Computed values

At the PBEsol level, Ge7Si5 (space group P3m1) ((10-10) biaxial strain, ε = +3%) shows an energy relative to the unstrained cell of 19.72 meV/atom and a mean in-plane stress, positive in tension of 4.737 GPa. As measured, MoN (hexagonal) has a density of 9.2 g/cm³ (298 K). According to PBE+D3(BJ), zinc-blende MoN has a density of 7.452 g/cm³, a mean distance to the nearest neighbour of 1.996 Å, a lattice constant a of 4.611 Å and a shortest distance from Mo to another atom of 1.996 Å. According to r2SCAN, BSb (space group F-43m) (remark: without LO-TO splitting) has a highest zone-center phonon frequency of 598 cm⁻¹. At the PBE level, MgZrOs2C4 (space group P4mm) ((110) biaxial strain, ε = +2%) shows a lattice constant a of 3.670 Å, a lattice constant c of 7.442 Å, a density of 9.020 g/cm³, a mean distance to the nearest neighbour of 1.790 Å, a shortest distance from Mg to its first shell of neighbours of 2.163 Å and a longest distance from Mg to its first shell of neighbours of 2.163 Å. At the PET-OMAD-S (machine-learned potential) level, HgCu2 (space group P-3m1) shows a volume of 14.8 Å³ per atom. At the PET-OMAD-S+D3(BJ) (machine-learned potential) level, Mo2S3Te (space group P3m1) (+4.5% [0001] uniaxial strain, lateral dimensions fixed) shows an energy relative to the unstrained cell of 8.707 meV/atom and a uniaxial stress, positive in tension of 3.039 GPa. At the PBEsol level, Ge7C (space group P3m1) ((0001) biaxial strain, ε = +1.6%) shows an energy relative to the unstrained cell of 5.415 meV/atom and a mean in-plane stress, positive in tension of 2.754 GPa. According to PBEsol, PtCu (space group P4/mmm) (at 6 GPa) has a lowest optical phonon at the zone centre (negative if imaginary) of 181.0 cm⁻¹. At the r2SCAN level, HfZrSi2O8 (space group Pm) (remark: doubtful) shows a hole mass (harmonic mean over directions) of 3.163 m_e. At the PBE level, LaY2LuO6 (space group P3m1) shows a formation energy of -3.43 eV per atom. At the PBEsol level, La2NiTiO6 (space group Fm-3m) shows a density of 6.871 g/cm³, a mean distance to the nearest neighbour of 2.084 Å, a lattice constant a of 7.744 Å and a mean distance from the Ni site to its 6 nearest neighbours of 1.957 Å. According to PBE+D3, Mg4As2BrCl (space group P2/m) (remark: doubtful: it includes the strain energy of another functional's geometry) has a formation energy of -1.06 eV per atom. According to PBE, Rb2IBr (space group P4/mmm) (constrained to the Cs2IBr lattice) has a theoretical band gap of 3.03 eV. At the PBE+D3(BJ) level, Ga2SeS (space group P63mc) ((0001) biaxial strain, ε = -0.75%) shows a static dielectric constant of 9.4. At the LDA level, Al2AsP (space group P-4m2) shows a volume of 21.4 Å³ per atom. According to PBEsol, SnGeSi2O8 (space group Cmmm) (under an applied pressure of 10 GPa) has a lattice constant a of 6.064 Å, a lattice constant b of 6.203 Å, a lattice constant c of 5.707 Å, a density of 5.809 g/cm³, a mean distance to the nearest neighbour of 1.802 Å and a shortest distance from O to its first shell of neighbours of 1.751 Å. Measurements on Li2CoCl4 (low temperature orthorhombic, Cmmm) find a = 7.139, b = 10.19, c = 3.594 Å (3.5 K, neutron powder diffraction, on the paper's own axes). According to PBEsol, Li2CoCl4 (space group Cmmm) (under uniaxial strain of +1.6% in the [100] direction) has a lattice constant a of 7.269 Å, a density of 2.761 g/cm³, a mean distance to the nearest neighbour of 2.433 Å and a mean transverse strain of -0.310 %. According to MACE-MPA-0 (machine-learned potential), SnPbGe2 (space group P-4m2) (under uniaxial strain of +1.5% in the [100] direction) has a volume of 30.5 Å³ per atom. Experiment gives CoSe2 (Pa-3) a formation enthalpy of -92.5 kJ/mol (298.15 K, from cell measurements at 343 to 431 K, electrochemical cell). At the LDA level, cubic CoSe2 (space group Pa-3) (remark: doubtful: it includes the strain energy of another functional's geometry) shows a formation energy of -0.42 eV per atom. According to PBEsol, SnGeO4 (space group P21/c) has a lowest optical phonon at the zone centre (negative if imaginary) of 50.78 cm⁻¹. At the PBEsol level, Ti2WNiSi4 (space group Pm) shows a formation energy of -0.48 eV per atom. At the PBE level, Y3Mn2Tl4Ga5 (space group Immm) shows a net magnetic moment of 0.00 μB per atom. At the PBE level, ReCu (space group P4/mmm) shows a formation energy of 0.39 eV per atom. At the PBEsol level, InAlO3 (space group R32) (remark: doubtful) shows a hole mass (harmonic mean over directions) of 1.737 m_e. At the SevenNet-0 (machine-learned potential) level, MnRuSn4 (space group I422) (remark: without LO-TO splitting) shows a highest zone-center phonon frequency of 169 cm⁻¹. According to LDA (VWN), ZrSnS3Se (space group P3m1) has a theoretical band gap of 0.34 eV. According to LDA, Pb2SSe (space group Amm2) has a hole mass (harmonic mean over directions) of 0.206 m_e. At the PBE level, Ti2MoNbRu4 (space group Pmmm) (-3.6% biaxial strain in the (100) plane) shows a density of states within about 0.2 eV of the Fermi level of 0.915 states/eV per atom, an energy relative to the unstrained cell of 47.37 meV/atom and a mean in-plane stress, positive in tension of -13.43 GPa. At the PBE level, InGa3O6 (space group R3) (+2.4% uniaxial strain along [0001]) shows an energy relative to the unstrained cell of 4.327 meV/atom and a uniaxial stress, positive in tension of 5.402 GPa. According to PBEsol, Ba2ZrSnO6 (space group Fm-3m) (under an applied pressure of 2 GPa) has a mean electron effective mass of 0.46 electron masses. According to HSE06@PBE, Na3BaLuSe4 (space group P-43m) (under uniaxial strain of +1.5% in the [001] direction) has a theoretical band gap of 3.21 eV. According to PBEsol, D022 NbAl3 (space group I4/mmm) (+3.6% [001] uniaxial strain, lateral dimensions fixed) (remark: without LO-TO splitting) has a highest zone-center phonon frequency of 355 cm⁻¹.